As measured, RbAg3Se2 (C2/m) has a volume of 24.75 Å³/atom (diffraction). DFT-PBEsol predicts that RbAg3Se2 (space group C2/m) has a volume of 24 Å³ per atom.
DFT-PBEsol gives the (11-20) surface of ScHfN (space group P3m1) (4.8 Å film) a surface energy of 2.1 J/m².
BEEF-vdW gives the (001) surface of TiPt2Zn2 (space group C2/m) (4.4 Å film) a density of states within about 0.2 eV of the Fermi level of 0.647 states/eV per atom.
In the lab, BaTiO3 (P4mm) shows a band gap of 3.3 eV (n-type). DFT-HSE06 predicts that tetragonal BaTiO3 has a calculated widest gap near the Fermi level of 3.350 eV and a calculated gap between filled and empty levels of 3.350 eV.
DFT-PBEsol predicts that ScTa2VRu4 (space group P4/mmm) has a density of states within about 0.4 eV of the Fermi level of 1.009 states/eV per atom, a spin polarisation near the Fermi level of 25.15 %, a largest spin moment on one atom of 0.753 μB and an energy of mixing from ScV3Ru4 and ScTa3Ru4 in the P4/mmm structure of 1.771 meV/atom.
HISS predicts that BaLa4FeCu4O13 (space group P4/m) has a largest spin moment on one atom of 4.134 μB.
r²SCAN+D3(BJ)-ATM predicts that substitutional Mo on the vanadium site (site 1 of 2) in LiPVO4F (space group P-1) (16.7% Mo) has a net spin moment of the cell of 13 μB.
MS0 predicts that Nb2MoWO10 (space group P-4m2) has a density of states within about 0.4 eV of the Fermi level of 0.298 states/eV per atom and an energy of mixing from NbMoO5 and NbWO5 in the P4/nmm structure of -3.061 meV/atom.
DFT-PBEsol gives the (100) surface of Ti6Ni2N (space group C2/m) (15.1 Å film) a surface energy of 2.6 J/m².
DFT-r2SCAN predicts that CoCrFeO4 (space group Imma) (remark: not the ground state) has a density of states within about 0.4 eV of the Fermi level of 0.232 states/eV per atom, a spin polarisation near the Fermi level of -27.74 % and a largest spin moment on one atom of 3.864 μB.
When bulk Sr2Cu2ZnO2Se2 (I4/mmm) is measured, the band gap is 2.2 eV. DFT-HSE06 gives the (100) surface of Sr2Cu2ZnO2Se2 (space group I4/mmm) (4.0 Å film) a calculated band gap of 1.1 eV.
TM predicts that the (11-20) surface of MgLaPd2 (space group R-3m) (9.0 Å film) (remark: doubtful: it includes the strain energy of another functional's geometry) has a surface energy of 1.3 J/m².
r²SCAN+D3(BJ) predicts that MgZnBi (space group C2/m) has a density of states within about 0.2 eV of the Fermi level of 0.197 states/eV per atom.
DFT-PBEsol gives SrCaLaFe3O9 (space group P3m1) a magnetic moment of 0.6 μB per atom.
DFT-PBEsol predicts that the (110) surface of NbRu2RhAl2 (space group P4mm) (4.3 Å film) has a surface energy of 2.4 J/m².
rVV10 gives a two-dimensional crystal of MgPSe3 (space group R-3) (3 layers) a hole mass (harmonic mean over directions) of 0.587 m_e.